{"compound": "STi", "space_group": "P-6m2", "method": "DFT-r2SCAN", "volume [Å3/atom]": 14.8, "experimental value": "STi (R-3m): volume = 14.86 Å³/atom (diffraction)"}